Calculated properties

formula, space group, system, functional, remark, result, expt.
CaZnOS, P63mc, -, r²SCAN+D3(BJ), -, V/N 17 Å³ per atom, -
ScZrN, P3m1, -, PET-OMAD-S (machine-learned potential), -, ΔHf -1.4 eV/atom, -
NiCu2Al, I4/mmm, -, r2SCAN, -, phonon-limited in-plane resistivity ρab at 300 K 6.218 μΩ-cm; ρph(300 K) along c 6.606 μΩ-cm; electron-phonon coupling constant λ 0.276; mean free path of electrons at 300 K 12.57 nm, -
Rb2ZrCl6, R-3, "(11-20) biaxial strain, ε∥ = +3.6%, ε⊥ = 0", HSE06+D3(BJ), "doubtful: a control may not isolate what it is meant to, or may not be quite as described; without LO-TO splitting", highest Γ-point phonon frequency 331 1/cm, -
Al2GeSe, I-42d, -, r2SCAN, -, ΔHf -0.4 eV/atom, -
Pb4SSe2Te, Cmmm, -, MS1, -, calculated direct band gap 0.454 eV, -
Sb2Se2Te, R3m, -2.4% [1-100] uniaxial strain, r²SCAN+D3(BJ), -, unit-cell edge length a 4.047 Å; lattice parameter c 29.79 Å; theoretical density 6.145 g/cm³; avg. NN distance rNN 2.881 Å; minimum first-shell distance around Te 2.943 Å; longest Te–neighbour distance in the first coordination sphere 2.952 Å, "unstrained Sb2Se2Te (R3m): a = 4.112, c = 29.495 Å (diffraction)"
TeBr3, Cm, at 2 GPa, PET-OMat-S+D3(BJ) (machine-learned potential), -, wavenumber of the lowest-lying optical phonon at the Brillouin zone centre (negative if imaginary) 38.63 1/cm, -
MgLi2SiTe4, I-42m, -, PET-OMat-S (machine-learned potential), -, VRH shear modulus G 13.13 GPa; E_Hill 33.96 GPa; elastic constant C11 42.83 GPa; elastic constant C12 25.56 GPa; elastic constant C13 18.76 GPa; elastic constant C33 37.40 GPa, -
CaZnGa2Al, I-4m2, +3% equibiaxial strain in (001), HISS, -, V/N 20 Å³ per atom, -
Sr4ZnCdP2As2, Pm, -, r2SCAN, -, ΔHf -1.1 eV/atom, -
RbPbIrH6, P3m1, using the CsPbIrH6 cell parameters, DD-r²SCANH, -, calculated bandgap 3.6 eV, -